Calculated properties

Q: What does PET-MAD-S 1.6 (machine-learned potential) give for MoP2 (C2/m)?
A: The atomic volume is 14.7 Å³/atom.

Q: What does PET-OMAD-S (machine-learned potential) give for InGa2AlP4 (Pm)?
A: The atomic volume is 21.5 Å³/atom.

Task: estimate the GGA-PBE result for zinc-blende InP (F-43m).
Answer: atomic volume 26.4 Å³/atom
Experimentally, it has a volume of 25.41 Å³/atom (diffraction).

Task: estimate the GGA-PBEsol result for In (Cmcm, orthorhombic).
Answer: atomic volume 25.8 Å³/atom
Experimentally, In (I4/mmm) has a volume of 25.49 Å³/atom (diffraction).

Task: estimate the GGA-PBE result for C1 Hf2 N1 (P4/mmm, tetragonal).
Answer: atomic volume 12.2 Å³/atom

Q: What does MACE-MPA-0 (machine-learned potential) give for Pd1 Ru1 Si4 (R-3m, rhombohedral)?
A: The atomic volume is 15.8 Å³/atom.

Q: What does GGA-PBEsol give for Cl8 Ge1 Pb2 Sn1 (P2/m, monoclinic)?
A: The atomic volume is 26.0 Å³/atom.

Task: estimate the PET-OMat-S (machine-learned potential) result for chalcopyrite-type ZnSnSb2.
Answer: atomic volume 32.8 Å³/atom

Q: What does GGA-PBEsol give for Al1 In1 N5 Sc3 (I4mm, tetragonal)?
A: The atomic volume is 11.0 Å³/atom.

Task: estimate the SevenNet-l3i5 (machine-learned potential) result for Nb1 O4 Ti1 (Cmmm, orthorhombic).
Answer: atomic volume 11.5 Å³/atom

Q: What does PET-MAD-S 1.6 (machine-learned potential) give for ordered Sn0.5Si0.5 (Pmma, orthorhombic)?
A: The atomic volume is 27.0 Å³/atom.

Task: estimate the GGA-PBE result for lonsdaleite (C) (P63/mmc, hexagonal).
Answer: atomic volume 5.7 Å³/atom
When it is measured, the volume is 5.66 Å³/atom (diffraction).

Q: What does PET-OMat-S (machine-learned potential) give for Hf6CN5 (C2/m)?
A: The atomic volume is 11.8 Å³/atom.

Task: estimate the PET-MAD-S 1.6 (machine-learned potential) result for Al5 As5 Ga1 In2 N3 (Pm, monoclinic).
Answer: atomic volume 18.4 Å³/atom

Q: What does GGA-PBEsol give for Cd2 Cu1 S4 Sc1 (I-42m, tetragonal)?
A: The atomic volume is 22.4 Å³/atom.

Q: What does DFT-LDA give for Ag1 As1 Ca1 (P-62m, hexagonal)?
A: The atomic volume is 20.0 Å³/atom.
When it is measured, the volume is 21.32 Å³/atom (diffraction).

Q: What does GGA-PBEsol give for RbTiPBr2 (P-6m2)?
A: The atomic volume is 28.9 Å³/atom.

Task: estimate the GGA-PBEsol result for As1 Ga2 In2 Sb3 (Cm, monoclinic).
Answer: atomic volume 29.9 Å³/atom

Q: What does PET-OMat-S (machine-learned potential) give for B2NAs (P3m1)?
A: The atomic volume is 9.9 Å³/atom.

Q: What does PET-MAD-S 1.6+D3(BJ) (machine-learned potential) give for CdZn2S3 (I-4m2)?
A: The atomic volume is 21.0 Å³/atom.

Q: What does PET-OMat-S (machine-learned potential) give for Al2 Ti1 (I41/amd, tetragonal)?
A: The atomic volume is 15.9 Å³/atom.
Experiment gives Al2 Ti1 (Cmmm) a volume of 16.09 Å³/atom (diffraction).

Q: What does PET-OMat-S (machine-learned potential) give for AuCuSn2 (Pnnm)?
A: The atomic volume is 21.8 Å³/atom.

Q: What does GGA-PBEsol give for In2O3 (P3121)?
A: The atomic volume is 12.2 Å³/atom.
When In2O3 (R-3c) is measured, the volume is 12.61 Å³/atom (diffraction).

Q: What does GGA-PBEsol give for Pt1 Ru3 (Imm2, orthorhombic)?
A: The atomic volume is 13.7 Å³/atom.

Task: estimate the GGA-PBE result for NiCu4 (C2/m).
Answer: atomic volume 11.7 Å³/atom

Q: What does GGA-PBEsol give for ordered Mg0.5Zn0.5Te (P3m1, trigonal)?
A: The atomic volume is 30.6 Å³/atom.

Task: estimate the GGA-PBEsol result for C3 Hf2 Zr1 (P-3m1, trigonal).
Answer: atomic volume 12.4 Å³/atom

Q: What does SevenNet-l3i5 (machine-learned potential) give for sphalerite-type CdTe?
A: The atomic volume is 36.4 Å³/atom.
Experimentally, CdTe (F-43m) has a volume of 34.01 Å³/atom (diffraction).

Task: estimate the MACE-MPA-0 (machine-learned potential) result for antifluorite Rb2Se (Fm-3m).
Answer: atomic volume 45.8 Å³/atom
Experiment gives it a volume of 42.97 Å³/atom (diffraction).

Q: What does GGA-PBE give for Ge2 N4 O1 S1 Si2 (Cm, monoclinic)?
A: The atomic volume is 13.5 Å³/atom.

Q: What does GFN1-xTB (tight binding) give for Ge3 Si8 Sn1 (Cm, monoclinic)?
A: The atomic volume is 23.2 Å³/atom.

Q: What does r2SCAN+D3(BJ) give for ordered ZrSe1.5S0.5 (P21, monoclinic)?
A: The atomic volume is 22.2 Å³/atom.